Calculated properties

[HSE06] CaMgSi, (010) thin film, thickness: approx. 9 Å: calculated lowest direct bandgap = 0.735 eV
[PBE+D3(BJ)] InGaSe2 (Cm): calculated lowest direct bandgap = 0.473 eV
[HSE06@PBE] YTlBr₄(010) surface (Cmmm), 20.9-Å-thick slab: calculated lowest direct bandgap = 4.299 eV
[r2SCAN] scheelite-type NaO₄I(001) surface (I4₁/a), 5.7-Å-thick slab: calculated lowest direct bandgap = 3.138 eV
[PBE+D3(BJ)] 3R-MoS2 (R3m), sheet, 4 layers: calculated lowest direct bandgap = 1.549 eV
[HSE06] Al2PAs (P3m1), (11-20) surface, 5.9 Å film: calculated lowest direct bandgap = 2.111 eV
[HSE06@PBE] Ba₂LaTaO₆(010) surface (C2/m), 9.2-Å-thick slab: calculated lowest direct bandgap = 3.633 eV
[LDA] orpiment (As₂S₃), free-standing 2D crystal, 2-layer: calculated lowest direct bandgap = 2.092 eV; vs experiment: bulk As2S3 (phase not stated): smallest direct gap = 2.9 eV (single crystal, optical absorption and reflectivity)
[HSE06@PBE] Cd₂HgS₂Se(112̄0) surface (P3m1), 8.5-Å-thick slab: calculated lowest direct bandgap = 1.969 eV
[revPBE] ordered Mg₀.₇₅Zn₀.₂₅O (I4/mmm): calculated lowest direct bandgap = 3.488 eV
[HSE06@PBE] wurtzite AlAs (P63mc), (10-10) surface, 14.0 Å film: calculated lowest direct bandgap = 2.370 eV; vs experiment: bulk AlAs (F-43m): smallest direct gap = 3.13 eV
[r²SCAN+rVV10] Al₂NP(112̄0) surface (P3m1), 8.7-Å-thick slab: calculated lowest direct bandgap = 1.502 eV
[LDA] InN (F-43m), (110) surface, 8.9 Å film: calculated lowest direct bandgap = 0.511 eV; vs experiment: bulk InN (zincblende, F-43m): band gap = 0.61 eV (direct)
[HSE06@PBE] alpha-ZnCl₂(110) surface, 6.2-Å-thick slab: calculated lowest direct bandgap = 5.352 eV
[HSE06] ZrO₂ (Pnma): calculated lowest direct bandgap = 5.980 eV; vs experiment: ZrO2 (monoclinic, P21/c): smallest direct gap = 5.3 eV (electron energy loss spectroscopy)
[HSE06@PBE] ordered GeSe₀.₅Te₀.₅ (P2₁/m): calculated lowest direct bandgap = 0.544 eV
[HSE06] orthorhombic SiP, free-standing 2D crystal, 2-layer: calculated lowest direct bandgap = 2.293 eV; vs experiment: bulk SiP (Cmc21): band gap = 1.71 eV
[HSE06@PBE] In2PAs (P3m1): calculated lowest direct bandgap = 0.750 eV
[PBE0+D3(BJ)] Sc₂F₃Br₃ (R3), free-standing 2D crystal, 5-layer (remark: doubtful: the step to a band edge, which was taken from another method's bands, may not hold here): calculated lowest direct bandgap = 1.921 eV
[r2SCAN] HfSn₂S₆ (C2/m): calculated lowest direct bandgap = 1.397 eV
[r²SCAN+rVV10] KLaTi₂O₆(100) surface (I4̄2m), 8.2-Å-thick slab: calculated lowest direct bandgap = 2.723 eV
[HSE06@PBE] W2Se3S (Cm), sheet, 2 layers: calculated lowest direct bandgap = 1.975 eV
[LDA] ordered ZnS₀.₅Se₀.₅ (R3m): calculated lowest direct bandgap = 1.280 eV
[HSE03] ordered GeS₀.₅Te₀.₅(010) surface (Cm), 13.9-Å-thick slab (remark: doubtful: the cells may differ in a second way, such as a distortion that only some of them made, so their differences needn't come from the stated change): calculated lowest direct bandgap = 0.910 eV
[HSE06] NaCuCl₂ (P3m1): calculated lowest direct bandgap = 2.806 eV
[HSE06@PBE] β-MgCl₂ (P3̄m1), free-standing 2D crystal, 1 monolayer: calculated lowest direct bandgap = 7.449 eV; vs experiment: bulk MgCl2 (R-3m): band gap = 7.5 eV (estimated from Cl K X-ray emission and absorption spectra)
[LDA] GaS (P6̄m2), free-standing 2D crystal, 4-layer (remark: doubtful: the cell may not be fully relaxed): calculated lowest direct bandgap = 1.802 eV; vs experiment: bulk GaS (P63/mmc): smallest direct gap = 2.79 eV (powder, diffuse reflectance)
[HSE06+D3(BJ)] SnGeN2 (Ima2): calculated lowest direct bandgap = 2.054 eV
[HSE06@PBE] ordered Ga₀.₅Al₀.₅N (P4/mmm): calculated lowest direct bandgap = 3.449 eV
[PBEsol+D3(BJ)] ordered Cd₀.₅Zn₀.₅Cl₂ (C2/m), free-standing 2D crystal, 1 monolayer: calculated lowest direct bandgap = 4.138 eV
[PBE0@PBE] SrF₂ (Pnma): calculated lowest direct bandgap = 10.31 eV
[PBE] ordered Mg₀.₅Zn₀.₅F₂(100) surface (Cmmm), 13.4-Å-thick slab: calculated lowest direct bandgap = 4.450 eV